Crystal, Symmetry, measured, Method, Remark, E_form [eV/atom]
TaRu5, P-62m, -, r²SCAN, -, -0.10
In7P3As4, R3m, -, PBEsol+D3, doubtful: it includes the strain energy of another functional's geometry, -0.20
MgRh2NiC, P4/mmm, -, HSE06, -, -0.38
SrCa3Li2, P4mm, -, OFR2, -, 0.01
Pt3PdSi2, C222, -, OFR2, -, -0.70
orthorhombic Ba2SiO4, -, "formation enthalpy = -2272.3 kJ/mol (orthorhombic, 298 K)", r²SCAN+rVV10, -, -3.33
CaSc2O4, P21/m, -, LDA, doubtful: it includes the strain energy of another functional's geometry, -3.74
ZrCuSi2, P4/nmm, -, LDA, -, -0.59
Be3ZnS2Se2, R3m, -, PBEsol, -, -0.85
Zr3Pb, P63/mmc, -, HSE06, -, -0.21
HfNb, P21/m, -, HSE06, -, 0.11
Ti3RuAl3Sn2, P-62m, -, PBEsol, -, -0.35
Pt4Pd6LiNi, I4/mmm, -, LDA, doubtful: it includes the strain energy of another functional's geometry, -0.05
CdZn5S4Te2, P3m1, -, PBEsol, -, -0.59
W3Cu, Immm, -, LDA, doubtful: it includes the strain energy of another functional's geometry, 0.35
MgTiO3, Cmcm, "MgTiO3 (R-3): formation enthalpy = -1570 kJ/mol (298 K, Kubaschewski's thermochemical tables)", PBEsol, -, -2.92
BaTiMnP2O, Pmmm, -, PBEsol, -, -1.37
Y2ScInN4, I4/mmm, -, r²SCAN, -, -1.50
Rb2TeO4, I-42m, -, r²SCAN, -, -1.45
CaScNi2Ga2, P-3m1, -, HSE06, -, -0.53
HfZrCoNi, Amm2, -, AM05, doubtful: it includes the strain energy of another functional's geometry, -0.44
Mo2RhNi, P4/mmm, -, HSE06, doubtful: it includes the strain energy of another functional's geometry, -0.02
BiOI, C2/m, -, LDA, doubtful: it includes the strain energy of another functional's geometry, -1.20
Mo4B2SnGe, P-6m2, -, r²SCAN-L, -, -0.15